First-principles data

According to HSE06@PBE, PtHfS2Se2 in Pm (-1% uniaxial strain along [010]) has a calculated energy band gap of 0.9 eV. At the PBE0@PBE level, SnSe2 in I-42d shows a calculated energy band gap of 2.8 eV. In experiments on SnSe2 (1T layered hexagonal (trigonal), P-3m1), the band gap is 1.21 eV (77.6 K, scanning tunneling spectroscopy). According to PBE0@PBE, willemite-II Si3N4 in I-43d has a calculated energy band gap of 6.2 eV. Measurements on Si3N4 (amorphous) find a band gap of 5.0 eV (approximate value). According to r2SCAN, a 2D form of GaTe has a calculated energy band gap of 1.8 eV.